DFT results

| Formula | Space group | Case | measured | Method | Result |
|---|---|---|---|---|---|
| HfGeSe | P4/nmm, no. 129 | - | a = 3.69, c = 8.2 Å, density = 9.8 g/cm³ (tetragonal, X-ray density from lattice parameters) | r2SCAN | unit cell dimension a 3.713 Å; cell parameter along the c axis 8.197 Å; theoretical density 9.702 g/cc; nearest-neighbor distance averaged over all atoms 2.741 Å; Se–neighbour distance averaged over the 5 closest atoms 2.829 Å |
| In$_{5}$AsSb$_{4}$ | I-4, no. 82 | - | - | r2SCAN | unit cell dimension a 10.22 Å; cell parameter along the c axis 6.469 Å; theoretical density 5.585 g/cc; nearest-neighbor distance averaged over all atoms 2.748 Å |
| NbMoPd | P4/nmm, no. 129 | +2% equibiaxial strain in (001) | - | r2SCAN | unit cell dimension a 3.305 Å; cell parameter along the c axis 9.079 Å; theoretical density 9.890 g/cc; nearest-neighbor distance averaged over all atoms 2.729 Å; shortest Pd nearest-neighbour distance 2.708 Å; maximum distance from Pd to its first-shell neighbors 3.305 Å |
| Na$_{2}$TaBiO$_{6}$ | R3, no. 146 | -1.6% equibiaxial strain in (0001) | - | r2SCAN | unit cell dimension a 5.482 Å; cell parameter along the c axis 14.03 Å; theoretical density 7.255 g/cc; nearest-neighbor distance averaged over all atoms 2.043 Å; shortest Bi nearest-neighbour distance 2.058 Å; maximum distance from Bi to its first-shell neighbors 2.104 Å |